[evGW0] Ca2LaYMg2Ta2O12 in P1, No. 1: calculated energy band gap = 7.3 eV
[r2SCAN+rVV10] AgSbSe2 in R-3m: cell volume per atom = 23 Å³/atom
[r2SCAN+rVV10] BiRhO3 in Cmcm: calculated energy band gap = 0.8 eV; vs lab value: BiRhO3 (Pnma): band gap = 1.3 eV (powder, diffuse reflectance)
[DFT (r2SCAN)] Be3Al6GeSi2N12 in Pc: mass per unit volume = 3.53 g/cm³, energy above the lowest-energy combination of other phases = 21 meV per atom, crystal binding energy relative to isolated atoms = 5.70 eV per atom
[DFT (r2SCAN)] TeO2F in Imm2, No. 44: E_f = -1.3 eV per atom
[hybrid DFT (HSE06)] Sr3Sc2O6 in Cmcm, No. 63: calculated min. direct gap = 4.04 eV, mass per unit volume = 4.52 g/cm³, energy above the lowest-energy combination of other phases = 35 meV per atom
[DFT (r2SCAN)] CrGaGe in P4/nmm, No. 129: E_f = 0.0 eV per atom
[r2SCAN+rVV10] MnZn2Ga2P4 in I-42m, No. 121: E_f = -0.3 eV per atom
[DFT (r2SCAN)] lithium sulfide in P-3m1, No. 164: cell volume per atom = 14 Å³/atom; vs lab value: Li2S (Fm-3m): volume = 15.62 Å³/atom (diffraction)
[r2SCAN+rVV10] NbMn2 in Fd-3m: net spin moment = 0.0 Bohr magnetons per atom
[r2SCAN+rVV10] La2CoTiS5 in Pnma, No. 62: maximum local magnetic moment = 1.78 μ_B, Js = 0.00 T
[r2SCAN+rVV10] Zr(CN2)2 in P4/nbm, No. 125: net spin moment = 0.0 Bohr magnetons per atom
[r2SCAN+U] ScTi3O6 in C2, No. 5: maximum local magnetic moment = 0.73 μ_B, Js = 0.00 T
[DFT (r2SCAN)] AlTiTaN4 in Pmc21, No. 26: net spin moment = 0.0 Bohr magnetons per atom
[r2SCAN+rVV10] ScBePS in P3m1, (01-12) surface: surface energy = 0.8 J m⁻²
[DFT (r2SCAN)] NiAl3SiN5 in P-421m: cell volume per atom = 10 Å³/atom
[DFT-PBEsol] Ni2Pd11InTe4 in P4/mmm, No. 123: maximum local magnetic moment = 0.58 μ_B, Js = 0.00 T, magnitude of the spin polarisation P at the Fermi energy = 0.00 %, min(E_non-FM) − EFM = -8 meV per magnetic atom
[r2SCAN+rVV10] Co2Al2S5 in R3m, No. 160: maximum local magnetic moment = 2.34 μ_B, Js = 0.00 T, magnitude of the spin polarisation P at the Fermi energy = 0.00 %
[r2SCAN+U] CaCu5O6 in P42/mmc, No. 131: cell volume per atom = 11 Å³/atom
[DFT (r2SCAN)] TlRuO4 in P2/c, No. 13: net spin moment = 0.0 Bohr magnetons per atom
[r2SCAN+U] CuMgV2O6 in P-1, No. 2: mass per unit volume = 4.33 g/cm³, energy above the lowest-energy combination of other phases = 20 meV per atom
[the learned potential PET-MAD, at its own relaxed structure and not DFT's] Ca2As in I4/mmm, No. 139: volume after relaxation with a machine learning potential = 27.06 Å³/atom, MLIP formation energy (MLIP-relaxed structures) = -1.116 eV per atom, machine-learned force field energy above the hull of competing phases at MLFF-optimised geometries = 37 meV per atom
[DFT (r2SCAN)] Pd2TiO6(010) slab in P42/mnm, No. 136: surface energy = 1.6 J m⁻²
[r2SCAN+U] Fe4Ga2O9 in C2/m: min(E_non-FM) − EFM = -135 meV per magnetic atom